Simulation summary

r²SCAN+rVV10, corrected for spin-orbit coupling gives Ag₂KS₄Sb (I4̄2m, No. 121) a calculated E_gap of 0.59 eV.
r²SCANh gives B₃Ca₄LaO₁₀ (Cm, No. 8) a calculated E_gap of 5.82 eV.
HSE06+D3 predicts that Sb2O5 (C2/c) has a calculated E_gap of 2.63 eV. Experimentally, Sb2O5 (phase not stated) has a band gap of 3.0 eV (anodic passive film on the metal).
PBE+U gives Na₂O₇W₂ (Cmce, No. 64) a calculated E_gap of 4.15 eV.
vdW-DF2 gives paraelectric ISSb a calculated E_gap of 1.48 eV. Experimentally, it has a band gap of 1.9 eV (powder, room-temperature diffuse reflectance).
r²SCANh predicts that PbVO3Cl (Pnma) (on the r2SCAN+rVV10 structure) has a calculated E_gap of 3.01 eV. Measurements on PbVO3Cl (Pnma) find a band gap of 2.25 eV (powder, diffuse reflectance).
G0W0@r²SCAN gives orthorhombic perovskite AgNbO₃ (Pbcm, No. 57) (geometry optimized with r2SCAN) a calculated E_gap of 3.32 eV. Experimentally, AgNbO3 (Pbcm) has an optical gap of 2.8 eV (roughly, at an unstated temperature, by optical absorption, on a polycrystal).
r²SCAN predicts that Br₅Nb (P1̄, No. 2) has a calculated E_gap of 1.84 eV. In experiments on Br5Nb (phase not stated), the band gap is 2.0 eV.